## C9H9ClN2O2 (P-1), (001)-plane biaxial strain: +0.8%
DFT-LDA results
calculated bandgap energy: 2.32 eV

## HgMg4S2Te3 (Cm), at the lattice parameters of Cd4HgS2Te3
SCAN0 results
calculated bandgap energy: 2.74 eV

## C7H13Cl2N (P212121), at a pressure of 2 GPa
HISS results
calculated bandgap energy: 7.28 eV

## Cu2PtCo2Mn3 (Fmm2)
DFT (PBEsol) results
remark: doubtful
calculated bandgap energy: 0.00 eV

## CrCs2F4 (I4/mmm)
OFR2 results
remark: not the ground state
calculated bandgap energy: 0.61 eV

## NiPb3O4 (R-3c)
HSEsol results
calculated bandgap energy: 2.17 eV

## ZnHgO2 (R-3m)
r2SCAN meta-GGA results
calculated bandgap energy: 1.06 eV

## Bi2Ba2O5 (P21/c), +0.75% uniaxial deformation along [010]
r2SCANh results
calculated bandgap energy: 2.89 eV

## V2W2STe7 (P3m1), (0001)-plane biaxial strain: +1%
r2SCAN+rVV10 results
calculated bandgap energy: 0.00 eV

## Al4Ni2PtIr (I4mm), uniaxial [110] strain of +3%, laterally clamped
HSE12s+SOC results
calculated bandgap energy: 0.00 eV

## Mn2Ti7 (C2/m), (001)-plane biaxial strain: +0.8%
DFT (PBEsol) results
calculated bandgap energy: 0.00 eV

## Ruddlesden-Popper strontium orthotitanate, uniaxial [110] strain of +4.5%, laterally clamped
HSE03 results
calculated bandgap energy: 3.03 eV
experimental value: Sr2TiO4 (I4/mmm): optical gap = 3.46 eV (from a Tauc plot for an indirect gap, at an unstated temperature, by diffuse reflectance, on a powder)

## WSSe (P-6m2)
GFN1-xTB (tight binding) results
remark: doubtful: it relaxed to a cell whose proportions differ from the given one's by over 8%
calculated bandgap energy: 1.26 eV
experimental value: WSSe (P3m1): optical gap = 1.9 eV (film, 1 layer, 0 K, photoluminescence)

## SnPtHf6 (P-3), (0001)-plane biaxial strain: +1.5%
r2SCAN meta-GGA results
calculated bandgap energy: 0.00 eV

## In3PAsSb (Pm), (001)-plane biaxial strain: +2%
DFT-LDA results
calculated bandgap energy: 0.00 eV

## CaSe2 (C2/c)
HSE06 hybrid DFT results
calculated bandgap energy: 1.36 eV

## PtAgKF6 (P312), (0001)-plane biaxial strain: +1%
vdW-DF results
calculated bandgap energy: 2.10 eV

## CaPb2Hf3O9 (Cmmm), at 1.5 GPa
GW (G0W0 from PBE) results
calculated bandgap energy: 3.45 eV

## Zn4SSe2Te (P-4m2)
HSE06 hybrid DFT results
calculated bandgap energy: 2.23 eV

## W2Nb2C3 (C2/m)
r2SCAN meta-GGA results
calculated bandgap energy: 0.00 eV

## Zn6Mn (Cmmm)
WC results
calculated bandgap energy: 0.00 eV

## V2Mo3HfN6 (P3m1)
DFT (PBEsol) results
calculated bandgap energy: 0.00 eV

## Sn2ZnCa4 (R-3m)
HSE12s results
calculated bandgap energy: 0.00 eV

## SiN2 (Pa-3), (001)-plane biaxial strain: -1.2%
DFT-LDA results
calculated bandgap energy: 5.43 eV